Simulation summary

Compound & Space group & System & Method & Remark & Result & experiment \\
\hline
CsCl-type InSb & Pm-3m, #221 & - & GGA-PBEsol & - & a-axis length 3.732 angstrom; mass per unit volume 7.559 g cm⁻³; average nearest-neighbor distance 3.232 angstrom & InSb (cubic, F-43m): density 5.775 g/cm³ (300 K) \\
In & I-43d, #220 & -3% biaxial strain in the (001) plane, other dimensions held & WC & - & theoretical band gap 0.00 eV & unstrained In (phase not stated): band gap 0 eV (a metal, no gap) \\
Ga7Pt3 & Im-3m, #229 & - & r²SCAN & doubtful & electronic DOS in a window of about ±0.4 eV centered on the Fermi energy 0.253 states/eV per atom & - \\
MoWS2Se2 & P-6m2, #187 & -4.5% biaxial strain in the (0001) plane, other dimensions held & HSE06@PBE & - & theoretical band gap 1.23 eV & MoWS2Se2 (alloy, P63/mmc): optical gap 1.74 eV (nanostructure, UV-Vis absorbance) \\
SnHfTe4 & I-4, #82 & - & GGA-PBE & - & volume 41.1 Å3/atom & - \\
AlInPAs & Pmm2, #25 & +1.5% biaxial strain in the (001) plane & MACE-MPA-0 (machine-learned potential) & - & E_strained − E_unstrained 2.782 meV atom⁻¹; direction-averaged in-plane stress σip (positive for tension) 1.208 GPa & - \\
RuSrO3 & I4/mcm, #140 & -2.4% uniaxial strain along [100] & r²SCAN & - & volume 12.1 Å3/atom & unstrained RuSrO3 (Pnma): volume 12.08 Å³/atom (diffraction) \\
cubic CsPbF3 & Pm-3m & - & GGA-PBEsol & - & a-axis length 4.815 angstrom; mass per unit volume 5.909 g cm⁻³; average nearest-neighbor distance 2.607 angstrom & a = 4.8 Å (diffraction), density 6 g/cm³ \\
TlCu2Se2 & I4/mmm, #139 & +2.4% biaxial strain in the (100) plane & PET-MAD-S 1.6 (machine-learned potential) & - & E_strained − E_unstrained 4.612 meV atom⁻¹; direction-averaged in-plane stress σip (positive for tension) 1.428 GPa & - \\
Ge2SbPO & Cm, #8 & - & GGA-PBEsol & - & theoretical band gap 0.00 eV & - \\
MgAg6O4 & P63mc, #186 & - & HSE & - & theoretical band gap 0.00 eV & - \\
ZrSeTe & P-6m2 & - & PBE+D3(BJ) & - & heat of formation -0.97 eV atom⁻¹ & - \\
GaInSe2 & P-3m1, #164 & - & PET-OMat-S+D3(BJ) (machine-learned potential) & - & heat of formation -0.50 eV atom⁻¹ & - \\
silver subfluoride (Ag2F) & - & - & PET-OMat-S (machine-learned potential) & - & B0 80 GPa & - \\
VAsBr & Cmmm, #65 & at 1 GPa & GGA-PBEsol & - & volume 20.4 Å3/atom & - \\
GeSnO3 & Amm2, #38 & - & DFT-LDA & - & effective mass of electrons 0.36 m_e & - \\